We ran PBE+D3 on Sn$_4$SSe$_7$ (space group No. 6) and found that its directional harmonic mean hole mass ⟨1/m$_h$*⟩⁻¹ is 0.628 m0.
In experiments on InSe (layered, R3m), the electron affinity is 4.45 eV (few layers). We ran HSE06@PBE on a sheet of γ-InSe (space group R3m) (1 layer) and found that its EA is 4.1 eV.